We ran r2SCAN with spin–orbit coupling on potassium thiobenzoate [C2/c] and found that its SOC-corrected r2SCAN band gap is 2.62 eV.

When Hg<sub>5</sub>KCl<sub>11</sub> [C2/m] is calculated with r2SCAN with spin–orbit coupling, the SOC-corrected r2SCAN band gap is 3.02 eV.

We ran r2SCAN with spin–orbit coupling on RhBa<sub>2</sub>TeO<sub>6</sub> [R-3m] and found that its SOC-corrected r2SCAN band gap is 0.84 eV.

When NbRbTeO<sub>6</sub> [Imma] is calculated with r2SCAN with spin–orbit coupling, the SOC-corrected r2SCAN band gap is 3.09 eV.

When K3AsS4 [Pnma] is calculated with r2SCAN with spin–orbit coupling, the SOC-corrected r2SCAN band gap is 2.55 eV.

When AgLaBaS<sub>3</sub> [C2/m] is calculated with r2SCAN with spin–orbit coupling, the SOC-corrected r2SCAN band gap is 1.46 eV.

We ran r2SCAN with spin–orbit coupling on SrSi<sub>2</sub>O<sub>5</sub> [Cmce] and found that its SOC-corrected r2SCAN band gap is 5.19 eV.

We ran r2SCAN with spin–orbit coupling on barium dititanate [C2/m] and found that its SOC-corrected r2SCAN band gap is 2.29 eV. In experiments on BaTi2O5 (C2), the band gap is 3.4 eV (single crystal, optical absorption edge).

We ran r2SCAN with spin–orbit coupling on TlSbO4 [Cmmm] and found that its SOC-corrected r2SCAN band gap is 0.36 eV.

We ran r2SCAN with spin–orbit coupling on C<sub>9</sub>H<sub>18</sub>N<sub>4</sub>O<sub>5</sub> [P2<sub>1</sub>] and found that its SOC-corrected r2SCAN band gap is 4.12 eV.

We ran r2SCAN with spin–orbit coupling on CuLaCaSe<sub>3</sub> [Pnma] and found that its SOC-corrected r2SCAN band gap is 1.17 eV.

We ran r2SCAN with spin–orbit coupling on ZnCdSr<sub>2</sub>O<sub>2</sub>Se<sub>2</sub> [P3m1] and found that its SOC-corrected r2SCAN band gap is 2.01 eV.

When cadmium iodide [R-3m] is calculated with r2SCAN with spin–orbit coupling, the SOC-corrected r2SCAN band gap is 2.44 eV. Experiment gives CdI2 (phase not stated) a band gap of 3.1 eV (bulk).

We ran r2SCAN with spin–orbit coupling on cesium dihydrogen phosphate [P2<sub>1</sub>] and found that its SOC-corrected r2SCAN band gap is 5.97 eV.

When NH<sub>4</sub>Ge<sub>3</sub>O<sub>8</sub>B [P-1] is calculated with r2SCAN with spin–orbit coupling, the SOC-corrected r2SCAN band gap is 4.05 eV.

We ran r2SCAN with spin–orbit coupling on CaYbCN<sub>2</sub>Cl<sub>2</sub> [Cm] and found that its SOC-corrected r2SCAN band gap is 0.67 eV.

When Sr2Hg(BO3)2 [C2/m] is calculated with r2SCAN with spin–orbit coupling, the SOC-corrected r2SCAN band gap is 1.89 eV.

We ran r2SCAN with spin–orbit coupling on In2BrCl [Amm2] and found that its SOC-corrected r2SCAN band gap is 1.03 eV.

When Cd2Zn2TeSe3 [C2] is calculated with r2SCAN with spin–orbit coupling, the SOC-corrected r2SCAN band gap is 1.17 eV.

When CaK<sub>3</sub>HP<sub>2</sub>O<sub>8</sub> [C2/m] is calculated with r2SCAN with spin–orbit coupling, the SOC-corrected r2SCAN band gap is 5.85 eV.

We ran r2SCAN with spin–orbit coupling on La2S3 [Pnma] and found that its SOC-corrected r2SCAN band gap is 1.14 eV. Measurements on La2S3 (phase not stated) find a band gap of 2.77 eV.

When VCu<sub>3</sub>Te<sub>2</sub>Se<sub>2</sub> [Cmm2] is calculated with r2SCAN with spin–orbit coupling, the SOC-corrected r2SCAN band gap is 0.64 eV.

When Sr2GaSbSe5 [Cmc21] is calculated with r2SCAN with spin–orbit coupling, the SOC-corrected r2SCAN band gap is 0.96 eV.

When N<sub>2</sub>H<sub>8</sub>S<sub>2</sub>O<sub>8</sub> [P2<sub>1</sub>/c] is calculated with r2SCAN with spin–orbit coupling, the SOC-corrected r2SCAN band gap is 4.60 eV.

We ran r2SCAN with spin–orbit coupling on RbVO<sub>6</sub>HP [Pbca] and found that its SOC-corrected r2SCAN band gap is 2.59 eV.

We ran r2SCAN with spin–orbit coupling on hexagonal lithium iodate and found that its SOC-corrected r2SCAN band gap is 4.19 eV. Experimentally, LiIO3 (P63) has a band gap of 4.37 eV (room-temperature experimental gap).

When C<sub>6</sub>H<sub>14</sub>Cl<sub>4</sub>N<sub>4</sub> [Pnnm] is calculated with r2SCAN with spin–orbit coupling, the SOC-corrected r2SCAN band gap is 4.06 eV.

We ran r2SCAN with spin–orbit coupling on Y<sub>2</sub>Rb<sub>2</sub>Te<sub>3</sub>S [P3m1] and found that its SOC-corrected r2SCAN band gap is 1.20 eV.

When Li<sub>5</sub>NIBr [Imm2] is calculated with r2SCAN with spin–orbit coupling, the SOC-corrected r2SCAN band gap is 2.81 eV.

We ran r2SCAN with spin–orbit coupling on AlY<sub>4</sub>SiO<sub>8</sub>N [P2<sub>1</sub>/c] and found that its SOC-corrected r2SCAN band gap is 4.33 eV. Experiment gives it a band gap of 4.56 eV (powder, 295 K, diffuse reflectance).

We ran r2SCAN with spin–orbit coupling on SnRb<sub>2</sub>I<sub>3</sub>Br [Immm] and found that its SOC-corrected r2SCAN band gap is 0.82 eV.

When Cd<sub>3</sub>MgO<sub>4</sub> [Pmmm] is calculated with r2SCAN with spin–orbit coupling, the SOC-corrected r2SCAN band gap is 0.47 eV.